Computed values

| formula | symmetry | system | theory | remark | result | expt. |
|---|---|---|---|---|---|---|
| monoclinic ZrO2 | P21/c | (001) surface, 8.0 Å film | HSE06@PBE | - | calculated band gap E_g 5.8 eV | bulk ZrO2 (P21/c): band gap = 5.5 eV |
| Fe2Co2PtNi | Amm2 | (010) surface, 3.6 Å film | DFT (PBEsol) | - | mean nearest-neighbor separation 2.408 Å; slab thickness d between the centres of the outermost atoms 2.253 Å; shortest interatomic distance d_min 2.373 Å | - |
| layered LiCoO2 | R-3m | (11-20) surface, 5.6 Å film | LAK | - | VBM depth below vacuum 4.9 eV | - |
| EuGe2-type CaSi2 | - | (11-20) slab, 3.9 Å thick layer | DFT (PBE) | - | mean nearest-neighbor separation 2.643 Å; slab thickness d between the centres of the outermost atoms 2.101 Å; shortest interatomic distance d_min 2.312 Å | - |
| A-type Lu2O3 | #164 | (0001) slab, 17.2 Å thick layer | WC | - | electron affinity χ 2.7 eV | Lu2O3 (Ia-3): electron affinity = 2 eV |
| CuCo | #187 | - | DFT (PBEsol) | - | lowest Γ-point phonon frequency excluding acoustic modes (imaginary reported as negative) 124.7 cm^-1 | - |
| Sb2O3 | Pccn | - | DFT (PBEsol) | - | a-axis lattice constant 4.930 Å; b-axis length 12.35 Å; cell length c 5.408 Å; crystal density 5.883 g/cm³; mean nearest-neighbor separation 2.021 Å; shortest interatomic distance d_min 2.011 Å | a = 4.912, b = 12.47, c = 5.415 Å (beta, orthorhombic valentinite, 300 K, powder neutron diffraction, on the paper's own axes), density = 5.67 g/cm³ (valentinite, listed as specific gravity) |
| Al2CuNi | #123 | (1 1 0) slab, 6.2 Å thick layer | DFT-LDA | - | surface formation energy 1.8 J m-2 | - |
| Mg4H2O5 | #164 | 2D sheet, 2 layers thick | revPBE+D3(BJ) | doubtful | calculated band gap E_g 3.4 eV | - |
| zinc-blende GaSb | #216 | - | DFT-LDA | - | enthalpy of formation -0.1 eV per atom | formation enthalpy = -41.9 kJ/mol |
| MgZnSi2O6 | Cm | - | MACE-MPA-0 (machine-learned potential) | - | bulk modulus B_0 77 GPa | - |
| CdCuAl4O8 | F-43m | - | MACE-MPA-0 (machine-learned potential) | - | mean atomic volume 10 A^3/atom | - |
| GaInS2 | #31 | - | DFT (PBEsol) | - | average electron effective mass 0.29 m0 | - |
| matlockite-type BaFCl | P4/nmm | (100) surface, 4.4 Å film | PET-MAD-S 1.6 (machine-learned potential) | - | surface formation energy 0.4 J m-2 | - |
| InYO3 | #6 | - | SevenNet-0 (machine-learned potential) | - | maximum zone-centre phonon frequency ω_max of the modelled cell 600.8 cm^-1 | - |
| MoWSe2Te2 | #187 | substitutional sulfur impurity at the tellurium site (S_Te), 1 of 8 replaced | PBE0@PBE | - | calculated largest gap near E_F 1.928 eV; calculated HOMO-LUMO energy gap ΔE_HL 1.928 eV | - |
| Ca3GeO | Imma | - | HSE06 hybrid DFT | - | calculated band gap E_g 0.6 eV | optical gap = 0.8 eV (from a Tauc plot for a direct gap, at room temperature, by diffuse reflectance, on a pressed powder) |
| NbSi5C6 | P3m1 | B substituting for C (site 4 of 6), 1 in 24 | r2SCAN meta-GGA | - | a-axis lattice constant 3.130 Å; cell length c 15.69 Å; average nearest-neighbor distance at the 4-coordinate dopant site 1.930 Å; relative change in mean atomic volume 0.951 % | - |
| NiAl3 | #221 | (1 1 1) slab, 13.3 Å thick layer | EAM (force field) | - | surface formation energy 1.3 J m-2 | - |
| SnPtS2Se2 | P2/m | sheet, 3 layers | HSE06@PBE | - | VBM depth below vacuum 6.2 eV | - |
| Cs2BrCl | #166 | - | DFT (PBEsol) | - | a-axis lattice constant 4.974 Å; cell length c 24.44 Å; crystal density 3.626 g/cm³; mean nearest-neighbor separation 3.494 Å; shortest interatomic distance d_min 3.467 Å | - |
| hexagonal-diamond Ge | #194 | (11-20) slab, hydrogen-terminated film, 4.0 Å thick | rSCAN | - | calculated lowest direct band-gap energy E_dir 3.335 eV | - |
| wurtzite GaP | - | (11-20) slab, 7.8 Å thick layer | revPBE | - | electron affinity χ 3.7 eV | GaP (cubic, F-43m): electron affinity = 4 eV |
| NbN | #109 | (1 1 0) slab, 5.1 Å thick layer | r2SCAN meta-GGA | - | surface formation energy 3.0 J m-2 | - |